Calculated properties

When the (10-10) facet of AlSc2N3 (P-3m1) (5.4 Å thick film) is calculated with DFT-PBEsol, the ionization potential (IP) is 5.0 eV.

We ran rev-vdW-DF2 on a 2D sheet of orthorhombic germanium monosulfide (Pnma) (1 layer thick) and found that its ionization potential (IP) is 5.1 eV. Experimentally, GeS (orthorhombic layered, Pnma) has an ionisation energy of 5.74 eV (XPS).

When the (100) facet of zinc metasilicate (ZnSiO3) (C2/m) (5.9 Å thick film) is calculated with DFT (LDA), the ionization potential (IP) is 7.5 eV.

When the (001) facet of KSbS2 (C2/c) (8.9 Å thick film) is calculated with DFT-PBE, the ionization potential (IP) is 4.7 eV.

When the (001) surface of KF (Fm-3m) (10.6 Å film) is calculated with DFT (LDA), the ionization potential (IP) is 6.4 eV. Measurements on KF (Fm-3m) find an ionisation energy of 10.44 eV (photoelectric threshold).

When the (001) surface of theta-Al2O3 (C2/m) (22.0 Å film) is calculated with DFT-PBE, the ionization potential (IP) is 6.6 eV.

We ran PBE+D3(BJ) on a 2D sheet of boron nitride (BN) and found that its ionization potential (IP) is 5.8 eV.

We ran HSE06@PBE on the (111) surface of K2Te (Fm-3m) (9.5 Å film) and found that its ionization potential (IP) is 4.0 eV.

When a 2D sheet of BiSbTe3 is calculated with DFT-PBE, the ionization potential (IP) is 5.2 eV.

When the (11-20) surface of RbLaS2 (R-3m) (8.5 Å film) is calculated with DFT-HSE06, the ionization potential (IP) is 4.9 eV.

When the (010) facet of TiGeO4 (Cmmm) (9.8 Å thick film) is calculated with DFT-PBE, the ionization potential (IP) is 7.4 eV.

We ran PBE+D3 on a sheet of 4H-SnS2 (P63mc) (2 layers) and found that its ionization potential (IP) is 6.7 eV. In experiments on SnS2 (P-3m1), the ionisation energy is 6.44 eV (single crystal, 300 K, slight surface contamination, possible band bending, XPS).

We ran DFT (LDA) on the (110) facet of chalcopyrite silver aluminium selenide (6.3 Å thick film) and found that its ionization potential (IP) is 5.9 eV.

We ran PBE+D3 on the (100) surface of GaAlSb2 (P-4m2) (19.6 Å film) and found that its ionization potential (IP) is 4.6 eV.

We ran DFT-PBEsol on the (100) surface of Al2GaPAs2 (Imm2) (5.9 Å film) and found that its ionization potential (IP) is 5.3 eV.

We ran DFT-PBE on the (100) facet of CsCNS (Pnma) (11.9 Å thick film) and found that its ionization potential (IP) is 5.3 eV.

When a 2D sheet of BiSnSbTe4 (R3m) (1 layer thick) is calculated with r2SCAN+rVV10 (remark: doubtful), the ionization potential (IP) is 5.1 eV.

When a 2D sheet of CdI2-type magnesium iodide (P-3m1) (4 ML) is calculated with PBE+D3(BJ), the ionization potential (IP) is 6.3 eV.

When a 2D sheet of MoSeTe (P6_3mc) (3 ML) is calculated with r2SCAN+rVV10 (remark: doubtful), the ionization potential (IP) is 5.8 eV.

We ran r2SCAN+D4 on a 2D sheet of Ga2TeSe (P-3m1) (3 ML) (remark: doubtful) and found that its ionization potential (IP) is 5.1 eV.

When the (100) facet of Si2CGe (Pmn2_1) (6.8 Å thick film) is calculated with DFT-r2SCAN, the ionization potential (IP) is 5.1 eV.

When the (11-20) facet of Al2YInN4 (P3m1) (6.8 Å thick film) is calculated with DFT-PBE, the ionization potential (IP) is 4.4 eV.

We ran PBE+D3 on the (11-20) facet of wurtzite aluminum antimonide (6.5 Å thick film) and found that its ionization potential (IP) is 5.0 eV. In experiments on AlSb (phase not stated), the ionisation energy is 5.22 eV (photothreshold).

We ran HSE06@PBE on the (110) facet of PtRbCsCl6 (F-43m) (11.0 Å thick film) and found that its ionization potential (IP) is 7.9 eV.

When the (110) facet of HgK2O2 (I4/mmm) (8.3 Å thick film) is calculated with DFT-PBEsol, the ionization potential (IP) is 4.2 eV.

When the (11-20) surface of AuGaPAs (R3m) (7.8 Å film) is calculated with DFT-PBEsol, the ionization potential (IP) is 4.7 eV.

When a sheet of TlI (Cmcm) (3 layers) is calculated with HSE06@PBE, the ionization potential (IP) is 5.5 eV. When TlI (Cmcm) is measured, the ionisation energy is 5.6 eV (p-type).

When a 2D sheet of MoWO6 (Pmn2_1) (2 ML) is calculated with r2SCAN+rVV10, the ionization potential (IP) is 9.2 eV.

When the (11-20) facet of Pb5S3Te2 (R-3m) (8.6 Å thick film) is calculated with DFT-PBE, the ionization potential (IP) is 4.6 eV.

When a sheet of AuBr is calculated with AM05, the ionization potential (IP) is 5.3 eV.

We ran DFT-PBE on the (100) surface of GeSc2Te4 (I-4m2) (5.9 Å film) and found that its ionization potential (IP) is 5.0 eV.

We ran HSE06@PBE on the (100) facet of zinc metastannate (ZnSnO3) (C2/m) (10.4 Å thick film) and found that its ionization potential (IP) is 8.2 eV.